Calculated properties

crystal & space group & system & theory & result & expt. \\
\hline
infinite-layer CaFeO2 & No. 123 & - & PBE+U & density of states N(E) averaged over approximately E_F ± 0.2 eV 0.117 states/eV per atom; DOS spin polarization near E_F -16.48 %; highest spin magnetic moment among all atomic sites 3.645 Bohr magnetons & - \\
MnFePtNi9 & No. 38 & +4.5% uniaxial deformation along [100] & DFT-PBEsol & density of states N(E) averaged over approximately E_F ± 0.4 eV 1.145 states/eV per atom; DOS spin polarization near E_F -41.48 %; highest spin magnetic moment among all atomic sites 3.161 Bohr magnetons; E(ε) − E(0) 11.33 meV atom⁻¹ & - \\
SnSi5 & P-3m1 & - & DFT (LDA) & density of states N(E) averaged over approximately E_F ± 0.4 eV 0.083 states/eV per atom & - \\
ZrSSe & - & sheet, cell parameters taken from SnSSe & MACE-MPA-0 (machine-learned potential) & lowest optical phonon frequency at Γ (imaginary shown as negative) 116.6 cm⁻¹ & - \\
GeSi3O8 & Cmmm & +1.6% biaxial strain in the (001) plane & DFT-PBE & conduction-band effective mass 0.41 m₀ & - \\
ThCoZn4 & Cmcm & - & PET-OMat-S (machine-learned potential) & volume 17.7 A^3/atom & - \\
6H-carborundum & No. 186 & +2.4% isotropic strain within the (11-20) plane & HSE06@PBE & calculated direct band gap 4.023 eV & unstrained SiC (cubic, F-43m): smallest direct gap 6.0 eV (300 K) \\
WS2 & - & sheet & DFT-PBEsol & unit cell dimension a 3.146 angstrom; average nearest-neighbour interatomic distance 2.400 angstrom; thickness between the outermost atoms 3.137 angstrom & - \\
Ga3Al4PAs6 & No. 8 & - & DFT (r2SCAN) & calculated band gap 1.71 eV & - \\
Ag2MnSnS4 & No. 121 & - & revPBE & highest spin magnetic moment among all atomic sites 4.070 Bohr magnetons & - \\
Sc5Al2As7 & No. 12 & - & DFT (r2SCAN) & volumetric mass density 4.753 g cm⁻³; average nearest-neighbour interatomic distance 2.656 angstrom; unit cell dimension a 12.18 angstrom; lattice constant b 5.439 angstrom; c-axis length 8.542 angstrom; interaxial angle β in the conventional cell 97.52 deg & - \\
Ni3Al2 & No. 123 & +2.25% isotropic strain within the (001) plane & PET-OMat-S (machine-learned potential) & volume 11.9 A^3/atom & - \\
MoSb2 & Pnnm & on the lattice of CrSb2 & DFT (LDA) & density of states N(E) averaged over approximately E_F ± 0.2 eV 0.770 states/eV per atom & - \\
LuInTa2O8 & No. 3 & +3% isotropic strain within the (001) plane & DFT (LDA) & volume 12.3 A^3/atom & - \\
fluorite calcium difluoride & - & +0.5% isotropic strain within the (111) plane & DFT (LDA) & hole effective mass m_h* harmonically averaged over directions 1.808 m₀; E(ε) − E(0) 0.272 meV atom⁻¹; ⟨σ_∥⟩ (tension positive) 0.763 GPa & - \\
SrAl2ZrO6 & Imm2 & +1.6% biaxial strain in the (001) plane & DFT-PBE & unit cell dimension a 5.451 angstrom; lattice constant b 7.638 angstrom; c-axis length 5.224 angstrom; volumetric mass density 5.021 g cm⁻³; average nearest-neighbour interatomic distance 1.982 angstrom; shortest Al–neighbor distance in the first coordination shell 1.863 angstrom & - \\
ordered Cs0.5Rb0.5PbI3 & No. 123 & - & PET-MAD-S 1.6 (machine-learned potential) & lowest optical phonon frequency at Γ (imaginary shown as negative) -29.29 cm⁻¹ & - \\
ZnGeN2 & P-6m2 & - & RPBE+D3 & density of states N(E) averaged over approximately E_F ± 0.2 eV 0.392 states/eV per atom; mean magnitude of the group velocity on the Fermi surface 3.371 10⁵ m/s & - \\
GaSnB2 & R-3m & at 7.5 GPa & DFT-PBE & unit cell dimension a 3.358 angstrom; c-axis length 15.88 angstrom; volumetric mass density 6.745 g cm⁻³; average nearest-neighbour interatomic distance 2.309 angstrom; mean bond length between the B site and its 6 nearest neighbours 2.351 angstrom & - \\
ordered W0.5Mo0.5Se2 & No. 187 & +1.2% isotropic strain within the (0001) plane & GFN1-xTB (tight binding) & calculated band gap 0.90 eV & W0.5Mo0.5Se2 (monolayer, P63/mmc): optical gap 1.63 eV (monolayer, 12 K, photoluminescence) \\
LiFe2Al3O8 & No. 160 & - & PBE+U & highest spin magnetic moment among all atomic sites 4.270 Bohr magnetons & - \\
ordered Hf0.5Zr0.5S2 & No. 164 & -3% uniaxial deformation along [1-100] & DFT-PBEsol & conduction-band effective mass 0.47 m₀ & - \\
bcc Fe & Im-3m & - & DFT (LDA) & volume 10.5 A^3/atom & volume 11.77 Å³/atom (300 K, diffraction) \\
TaRu & No. 123 & relaxed from P4/mmm & DFT (r2SCAN) & volume 15.8 A^3/atom & volume 15.37 Å³/atom (diffraction) \\